Calculated properties

Formula & Symmetry & System & measured & Method & Remark & Result \\
\hline
CuMgP & P4/nmm & - & - & PET-MAD-S 1.6 (machine-learned potential) & - & lowest Γ-point phonon frequency excluding acoustic modes (imaginary reported as negative) 112.9 cm^-1 \\
ScIn2N3 & P-3m1 & -0.75% biaxial strain in the (0001) plane & - & DFT (r2SCAN) & - & εzz (z normal to the (0001) plane) 0.393 % \\
bismuth oxysulfide & Pnnm & +0.5% uniaxial strain along [001] & - & DFT (r2SCAN) & - & lowest Γ-point phonon frequency excluding acoustic modes (imaginary reported as negative) 16.06 cm^-1 \\
ZnBe2MgSe4 & P-42m & - & - & hybrid DFT (HSE06) & - & computed minimum direct energy gap 3.496 eV; orientationally averaged effective hole mass (harmonic average) 0.395 mₑ \\
La2Cu & I4/mcm & - & - & PET-OMat-S (machine-learned potential) & - & bulk modulus B0 38 GPa \\
SnCu2S2Te & Imm2 & at 12 GPa & - & r²SCANh & - & computed minimum direct energy gap 1.239 eV \\
YScSbAsO8 & I-4m2 & - & - & HLE16 & - & orientationally averaged effective hole mass (harmonic average) 4.277 mₑ \\
Zn5Cd2Te7 & R3m & - & - & DFT (PBEsol) & - & Debye temperature from elastic constants 200.2 K \\
aluminum antimonate & P3121 & - & - & HSE06+BSE & - & EB of the lowest-lying direct exciton 1.523 eV; lowest bright exciton energy 3.660 eV; BSE refractive index at 589 nm 1.766 \\
AgLaTe & P4/nmm & - & - & HISS & - & V/N 30.0 Å³/atom \\
BeKN & Cmce & - & - & DFT (PBEsol) & - & Debye temperature from elastic constants 586.0 K \\
Y3Sb2S & P-3m1 & - & - & DFT (r2SCAN) & - & ρλ along the c-axis 52.29 10⁻¹⁶ Ω m² \\
Lu4S4TeSe & C2/m & - & - & SG4 & - & V/N 26.0 Å³/atom \\
4H-tin(IV) sulfide & - & +5.4% shear strain between [0001] and [1-100] & unstrained SnS2 (P-3m1): highest zone-centre phonon 339 cm⁻¹ (single crystal, room-temperature far-infrared reflectivity) & DFT-LDA & without LO-TO splitting & top zone-centre optical mode 354 cm^-1 \\
TiW4Ta2 & R-3m & - & - & PET-OMat-S (machine-learned potential) & - & formation energy -0.05 eV atom⁻¹ \\
AlRh2NiC & P4/mmm & - & - & HISS & - & mean density of states in a window of roughly ±0.2 eV centred on EF 0.217 states/eV per atom; Hill-averaged shear modulus GH 82.72 GPa; VRH-averaged elastic modulus E 224.1 GPa; C11 488.7 GPa; C12 182.9 GPa; C13 147.2 GPa \\
Co2YB2 & Fddd & - & - & WC & - & mean density of states in a window of roughly ±0.2 eV centred on EF 0.469 states/eV per atom \\
InScY2N4 & P4/mmm & - & - & PET-MAD-S 1.6 (machine-learned potential) & without LO-TO splitting & top zone-centre optical mode 489 cm^-1 \\
PdBaGe3 & I4mm & - & - & hybrid DFT (HSE06) & - & computed Eg 0.00 eV \\
Ag2Au2Ca2SiGe3 & C2 & - & - & hybrid DFT (HSE06) & - & V/N 20.1 Å³/atom \\
Mg6Ir2Rh & P-3m1 & - & - & DFT (PBEsol) & - & V/N 16.2 Å³/atom \\
RuMo2 & Cmme & - & - & hybrid DFT (HSE06) & - & computed Eg 0.00 eV \\
Cu5Ti & F-43m & - & - & DFT (PBEsol) & - & mean density of states in a window of roughly ±0.2 eV centred on EF 0.707 states/eV per atom; Hill-averaged shear modulus GH 70.18 GPa; VRH-averaged elastic modulus E 183.9 GPa; C11 238.8 GPa; C12 122.8 GPa; C44 79.75 GPa \\
Sn2AsS & R-3m & - & - & SevenNet-0 (machine-learned potential) & - & Hill-averaged shear modulus GH 21.64 GPa; VRH-averaged elastic modulus E 55.82 GPa; C11 74.04 GPa; C12 28.40 GPa; C13 35.19 GPa; C33 55.09 GPa \\
CaLaIrIn & Amm2 & - & - & hybrid DFT (HSE06) & - & mean density of states in a window of roughly ±0.2 eV centred on EF 0.505 states/eV per atom; mean Fermi speed 4.423 10⁵ m/s; Hill-averaged shear modulus GH 25.38 GPa; VRH-averaged elastic modulus E 66.12 GPa; polycrystalline Poisson's ratio ν (Hill average) 0.303; longitudinal acoustic velocity (polycrystalline average) 3.471 km s⁻¹ \\
LuLa3O6 & P3m1 & - & - & DFT (PBEsol) & - & lowest Γ-point phonon frequency excluding acoustic modes (imaginary reported as negative) 59.09 cm^-1; direction-averaged optical dielectric constant 4.848; long-wavelength refractive index n∞ averaged over polarisation directions 2.202; birefringence Δn (ne − no) -0.023 \\
Ti2Se & P63/mmc & - & - & DFT (PBEsol) & - & lowest Γ-point phonon frequency excluding acoustic modes (imaginary reported as negative) 97.43 cm^-1 \\
MoZr2TaP4 & Pmm2 & - & - & DFT (r2SCAN) & doubtful & dimensionless electron–phonon coupling λel-ph 0.441; electron mean free path at room temperature 2.937 nm \\
Mg2SiGeBi4 & I-4 & - & - & SG4 & - & formation energy 0.18 eV atom⁻¹ \\
Zr3ScC & Pm-3m & - & - & MACE-MPA-0 (machine-learned potential) & - & bulk modulus B0 109 GPa \\
NaBaIrH6 & F-43m & - & - & RPA@r²SCAN & - & formation energy -0.54 eV atom⁻¹ \\
AlAg2Ba2 & Immm & - & - & DFT (PBEsol) & - & mean density of states in a window of roughly ±0.2 eV centred on EF 0.686 states/eV per atom; Hill-averaged shear modulus GH 14.79 GPa; VRH-averaged elastic modulus E 38.83 GPa; polycrystalline Poisson's ratio ν (Hill average) 0.313; longitudinal acoustic velocity (polycrystalline average) 3.004 km s⁻¹; polycrystalline transverse sound velocity 1.569 km s⁻¹ \\